Crystal	Space group	Case	Method	Remark	Result	experimental value
Ba2YbTaO6	Fm-3m	-	RPBE	-	formation energy -2.83 eV/atom	-
ZnWO4	P2/c	-	revPBE	without LO-TO splitting	highest optical phonon frequency at Γ 852 cm^-1	highest zone-centre phonon 906.9 cm⁻¹ (wolframite, 298 K, highest Raman-active mode, Ag; infrared modes not listed, Raman spectroscopy)
marcasite-type RuP2	Pnnm	-	r²SCAN+rVV10	-	unit-cell parameter a 5.110 Å; b 5.892 Å; lattice parameter c 2.887 Å	a = 5.117, b = 5.891, c = 2.871 Å (diffraction, on the paper's own axes)
Ag2In2GeSe6	Cc	on the r2SCAN+rVV10 structure	B3LYP	-	calculated direct band gap 1.64 eV	optical gap 1.59 eV (single crystal, 200 K)
NaV2O4	C2/c	-	HSE06+D3	-	calculated direct band gap 1.49 eV	-
pyrite-type manganese diselenide	-	-	vdW-DF2	-	formation energy -0.33 eV/atom	formation enthalpy -180.5 kJ/mol (298 K)
wurtzite indium mononitride	-	-	r²SCAN	-	longitudinal acoustic velocity (v_L) 5.59 km s⁻¹; Debye temperature θ_D 384 K	Debye temperature 660 K (calorimetric, fit over narrow temperature range, heat capacity Debye fit)
rock-salt caesium fluoride	Fm-3m	-	PBE+D3	-	shear modulus (isotropic average) 10.1 GPa; polycrystalline Young's modulus E 26.5 GPa; Poisson's ratio (polycrystalline average) 0.308; elastic stiffness constant C11 44.1 GPa; elastic stiffness constant C12 12.5 GPa; elastic stiffness constant C13 12.5 GPa	shear modulus 9.61 GPa (NaCl structure, polycrystal, 298 K, Voigt-Reuss-Hill average of single-crystal constants, from single-crystal elastic constants), Young's modulus 25.41 GPa (NaCl structure, polycrystal, 298 K, Voigt-Reuss-Hill average of single-crystal constants, from single-crystal elastic constants), Poisson's ratio 0.318 (Voigt-Reuss-Hill average of Haussühl's measured elastic constants), C11 44.06 GPa (NaCl structure), C12 12.45 GPa (300 K)
tetragonal lanthanum carbide	I4/mmm	-	r²SCAN	-	formation energy -0.30 eV/atom	formation enthalpy -0.246 eV/atom (298 K)
gamma-indium(II) selenide	R3m	-	MACE-MPA-0 (a learned potential that was trained on PBE), at its own relaxed structure and not DFT's	-	mean atomic volume 33.4 Å3/atom	-
CsCl-type CsI	Pm-3m	-	optB86b-vdW	-	calculated band gap 3.94 eV	band gap 6.3 eV (B2 (CsCl-type))
alpha-tristrontium phosphate	-	-	PBEsol	-	shear modulus (isotropic average) 47.2 GPa; polycrystalline Young's modulus E 121 GPa; Poisson's ratio (polycrystalline average) 0.286; elastic stiffness constant C11 153 GPa; elastic stiffness constant C12 64.5 GPa; elastic stiffness constant C13 55.2 GPa	-
TlCl	Pm-3m	-	RPBE	-	elastic stiffness constant C33 32.2 GPa; elastic stiffness constant C44 1.0 GPa; elastic stiffness constant C66 1.0 GPa	C44 7.6 GPa (single crystal)
nickel orthovanadate	Cmce	-	optB86b-vdW	-	Ni spin moment 1.45 μ_B	ordered moment 2.28 μB (single crystal, for Ni, 0.1 K, single-crystal neutron diffraction)
CdI2-type germanium(II) iodide	-	on the r2SCAN+rVV10 structure	QSGW with the vertex	-	calculated band gap 2.84 eV	band gap 2.59 eV (optical measurement)
rock-salt sodium iodide	-	-	r²SCAN+rVV10	-	elastic stiffness constant C33 40.9 GPa; elastic stiffness constant C44 8.3 GPa; elastic stiffness constant C66 8.3 GPa	C44 7.3 GPa (NaCl type, single crystal, 298 K)
gamma′-Ni3Al	Pm-3m	-	rVV10	-	mean atomic volume 11.5 Å3/atom	-
Na2MnGe2Se6	I4/mcm	-	BEEF-vdW	in its own antiferromagnetic order	net spin moment 0.00 Bohr magnetons per atom	-
InSb2S4Cl	C2/m	-	LDA	-	unit-cell parameter a 19.499 Å; b 3.816 Å; lattice parameter c 11.172 Å; angle between the a and c axes 118.49 °	a = 19.877, b = 3.852, c = 11.484 Å (293 K, X-ray diffraction, on the paper's own axes)
WOCl4	I4	-	PBE	-	mean atomic volume 31.0 Å3/atom	volume 23.94 Å³/atom (diffraction)
β-nickel sulphide	-	-	LDA	-	formation energy -0.53 eV/atom	formation enthalpy -82 kJ/mol (millerite, 298.15 K)
Pr3Ga3Ge2O10S3	P-62c	-	vdW-DF2	-	mean atomic volume 16.9 Å3/atom	-
Zr5Sn3	P63/mcm	-	r²SCAN	-	formation energy -0.63 eV/atom	formation enthalpy -569.6 kJ/mol (direct synthesis calorimetry)
tetragonal ADA (monoammonium arsenate)	-	-	HSE06	-	formation energy -0.92 eV/atom	formation enthalpy -251.47 kcal/mol (298 K)
CsCl-type caesium bromide	-	-	LAK	-	mean atomic volume 40.4 Å3/atom	-
perrhenic anhydride	P212121	-	rev-vdW-DF2	-	mean atomic volume 14.6 Å3/atom	volume 14.38 Å³/atom (diffraction)
silver orthovanadate	C2/c	-	BLYP	-	unit-cell parameter a 11.277 Å; b 5.211 Å; lattice parameter c 10.410 Å; angle between the a and c axes 118.58 °	a = 10.188, b = 4.975, c = 10.201 Å (single crystal, 153 K, single-crystal X-ray diffraction, on the paper's own axes)
Ba3Er2P4S16	Pbcn	-	optB86b-vdW	-	unit-cell parameter a 19.001 Å; b 10.200 Å; lattice parameter c 12.548 Å	a = 19.078, b = 10.241, c = 12.568 Å (293 K, diffraction, on the paper's own axes)
ScRh3	Pm-3m	-	optB86b-vdW	-	net spin moment 0.00 Bohr magnetons per atom	-
CsCl-type ScPd	-	-	r²SCAN+D4	-	formation energy -0.91 eV/atom	formation enthalpy -178.6 kJ/mol (powder, direct synthesis calorimetry)
alpha-MnS	Fm-3m	-	revPBE	-	unit-cell parameter a 5.189 Å	a = 5.2 Å (face-centred cubic, X-ray diffraction)
TbIG	Ia-3d	-	optB86b-vdW	-	shear modulus (isotropic average) 69.0 GPa; polycrystalline Young's modulus E 181 GPa; Poisson's ratio (polycrystalline average) 0.310; elastic stiffness constant C11 253 GPa; elastic stiffness constant C12 112 GPa; elastic stiffness constant C13 112 GPa	-